Computed values

rev-vdW-DF2 run on tetragonal IrRh3 (I4/mmm, no. 139) finished: computed band gap = 0.0 eV
HSE06 run on Hf2Ni4ZnIn, (10-10)-oriented film, t ≈ 7 Å, outermost Ni atoms replaced with Pd finished: computed band gap = 0.0 eV
r2SCAN run on orthorhombic TaSn2 (Fddd, no. 70), (010) slab, t_film = 7.3 Å finished: computed band gap = 0.0 eV
r2SCAN+rVV10 run on tetragonal HfMn2P2 (I4/mmm, no. 139), (100) slab, t_film = 7.6 Å finished: computed band gap = 0.0 eV
vdW-DF-cx run on orthorhombic Cs2LiAgBrCl3 (Pmm2, no. 25) finished: computed band gap = 2.5 eV
HSEsol run on trigonal InCdTiCl6 (P312, no. 149), (11-20) slab, t_film = 6.6 Å finished: computed band gap = 2.8 eV
r2SCAN run on CsK2Br3 (Immm), (010) surface, 10.3 Å film finished: computed band gap = 5.0 eV
HSE06 run on MgTi2O4 (Cmcm) finished: computed band gap = 0.0 eV
PBEsol run on tetragonal MgHg4S4Te (I-4m2, no. 119) finished: computed band gap = 0.0 eV
HSE06 run on tetragonal MgSc2Pd3 (P4/mmm, no. 123), (110) slab, t_film = 9.3 Å finished: computed band gap = 0.0 eV
SG4 run on orthorhombic SrPt2In3 (Cmcm, no. 63), (110) slab, t_film = 20.2 Å finished: computed band gap = 0.0 eV
LDA run on anatase TiO2, (101) slab, t_film = 14.0 Å finished: computed band gap = 2.4 eV; vs expt.: bulk TiO2 (anatase, I41/amd): band gap = 3.2 eV (bulk value)
HSE06 run on rhombohedral LaAlO3 finished: computed band gap = 5.5 eV; vs expt.: band gap = 5.6 eV (perovskite)
r2SCAN+D3(BJ) run on stishovite (SiO2) (P42/mnm), (110) surface, 8.9 Å film finished: computed band gap = 4.5 eV; vs expt.: bulk SiO2 (P42/mnm): optical gap = 8.75 eV (single crystal, 290 K, optical absorption threshold)
PBEsol run on tetragonal MnPd3Al4 (P4/mmm, no. 123), (110) slab, t_film = 8.4 Å finished: computed band gap = 0.0 eV
HSE06 run on orthorhombic NbPd2 (Immm, no. 71), (010) slab, t_film = 5.9 Å finished: computed band gap = 0.0 eV